First-principles data

PET-OMAD-S (machine-learned potential) gives trigonal Al₃AsSb₂ (space group P3m1) a cell volume per atom of 27.0 Å³/atom.
PBEsol gives cubic W₆PtCo (space group Pm-3) (with the lattice vectors of W₆PtAl) a ⟨d_NN⟩ of 2.533 Å and a mean distance between the cobalt site and the 12 closest atoms of 2.771 Å.
PET-OMAD-S (machine-learned potential) gives orthorhombic TiNbO₄ (space group Cmmm) (-2% equibiaxial strain in (100)) a ΔE vs. the undeformed cell of 16.12 meV per atom and an avg. in-plane stress (+ = tension) of -12.39 GPa.
PBE predicts that ScInN2 (space group R-3m) has an enthalpy of formation of -0.78 eV atom⁻¹.
PBEsol predicts that rhombohedral CdHgAsCl (space group R3m) (external pressure of 1 GPa) has a density of states within about 0.2 eV of the Fermi energy of 0.136 states/eV per atom.
PET-OMat-S (machine-learned potential) gives tetragonal Sr₂MnOsO₆ (space group P4/mmm) a cell volume per atom of 12.7 Å³/atom.
rev-vdW-DF2 predicts that orthorhombic GeSi₃O₈ (space group Cmmm) (+1.6% equibiaxial strain in (001)) has a directionally averaged hole effective mass (harmonic mean) of 1.391 mₑ.
r2SCAN+rVV10 gives monoclinic VPtSe₂Te₂ (space group P2/m) a magnetic moment of 0.28 μB/atom.
LAK gives rhombohedral Pr₂TiAlO₆ (space group R-3) (remark: doubtful: it includes the strain energy of another functional's geometry) an enthalpy of formation of -3.64 eV atom⁻¹.
LDA predicts that trigonal Al₆P₅As (space group P3m1) has a calculated minimum direct band gap of 2.190 eV.
r2SCAN+rVV10 predicts that orthorhombic lithium indium diselenide (-3% equibiaxial strain in (010)) has a cell volume per atom of 25.3 Å³/atom.
r²SCAN gives polar orthorhombic zirconia (-1% equibiaxial strain in (001)) (remark: doubtful) an effective mass of electrons of 1.26 mₑ.
PBE gives Cd2InGaO5 (space group P63/mmc) (+0.8% biaxial strain in the (10-10) plane) a ΔE vs. the undeformed cell of 0.815 meV per atom and an avg. in-plane stress (+ = tension) of 1.264 GPa.
r²SCAN gives W2MnAlO8 (space group Pc) a maximum spin magnetic moment on a single atom of 4.420 Bohr magnetons.
PBEsol gives monoclinic Pt₃Ni₃GeSi₅ (space group Pm) a cell volume per atom of 13.2 Å³/atom.
r²SCAN predicts that Ta (space group Fm-3m) has a density of states within about 0.2 eV of the Fermi energy of 1.100 states/eV per atom and a Fermi velocity averaged over the Fermi surface of 5.862 10⁵ m/s.
PBE gives tetragonal V₆Pd₁₆Ge₇ (space group I-42m) a cell volume per atom of 15.6 Å³/atom.
PBE+D3(BJ) gives Al4Se3Te3 (space group P2/m) an a of 6.625 Å, a lattice constant b of 3.762 Å, a cell parameter along the c axis of 9.625 Å, a mass density of 5.037 g/cm³, a ⟨d_NN⟩ of 2.572 Å and a β (conventional cell) of 91.10 °.
PBE predicts that cubic Cd₄Te₃Se (space group P-43m) (+0.5% equibiaxial strain in (111)) has an a of 6.528 Å, a mass density of 5.439 g/cm³, a ⟨d_NN⟩ of 2.778 Å, a shortest Se nearest-neighbour distance of 2.728 Å, a first-shell Se bond distance (max.) of 2.732 Å and a strain perpendicular to the (111) plane of -0.395 %.
r²SCAN gives ZrCu (space group Pm-3m) an a of 3.255 Å, a mass density of 7.454 g/cm³, a ⟨d_NN⟩ of 2.819 Å, a shortest Zr nearest-neighbour distance of 2.819 Å and a first-shell Zr bond distance (max.) of 2.819 Å. In experiments on it, a = 3.262 Å (experimental value quoted from Pearson's handbook). In experiments on ZrCu (amorphous, metallic glass), the density is 7.33 g/cm³.
PBEsol predicts that Cs2CdPbBr6 (space group Fm-3m) (+2% biaxial strain in the (001) plane) has a cell volume per atom of 37.5 Å³/atom.
PBE predicts that Mo2C (space group Pbcn) has a cell volume per atom of 12.5 Å³/atom.
PET-OMAD-S+D3(BJ) (machine-learned potential) gives 4H-silicon carbide (space group P6₃mc) (-1.2% equibiaxial strain in (0001)) a ΔE vs. the undeformed cell of 5.537 meV per atom and an avg. in-plane stress (+ = tension) of -7.396 GPa.
PBEsol gives orthorhombic Pt₄GeSi₃ (space group Cmc2₁) (-0.5% equibiaxial strain in (001)) a cell volume per atom of 15.2 Å³/atom.
PBE gives trigonal MnFe₂ (space group P-3m1) (-3% equibiaxial strain in (0001)) a cell volume per atom of 10.0 Å³/atom.
LDA gives rhombohedral CaPbPt₃O₈ (space group R3m) ([11-20] axis strained uniaxially by +1.5%) a ΔE vs. the undeformed cell of 1.344 meV per atom and a stress along the uniaxial loading direction (positive for tension) of 2.259 GPa.
PBEsol gives cubic perovskite lead hafnate a G_VRH of 96.94 GPa, a Young's modulus (Voigt–Reuss–Hill average) of 247.8 GPa, an elastic modulus C11 of 365.6 GPa, an elastic modulus C12 of 96.03 GPa and an elastic modulus C44 of 77.55 GPa.
r²SCAN gives orthorhombic manganese selenide (space group Pmc2₁) ([100] axis strained uniaxially by -3%) a magnetic moment of 0.00 μB/atom.
PBE gives tetragonal GeSc₂Se₄ (space group I-4m2) (remark: without LO-TO splitting) a highest Γ-point phonon frequency of 247 cm⁻¹.
MACE-MPA-0 (machine-learned potential) predicts that RhCo (space group P3m1) (+1.2% biaxial strain in the (0001) plane) has a ΔE vs. the undeformed cell of 5.405 meV per atom and an avg. in-plane stress (+ = tension) of 5.432 GPa.
PBE+D3(BJ) predicts that CdSiN2 (space group P-6m2) (on the lattice of ZnSiN2) has a ⟨d_NN⟩ of 1.810 Å and a mean distance between the cadmium site and the 3 closest atoms of 1.810 Å.
B3LYP gives trigonal YScGaN₃ (space group P3m1) a calculated minimum direct band gap of 3.402 eV.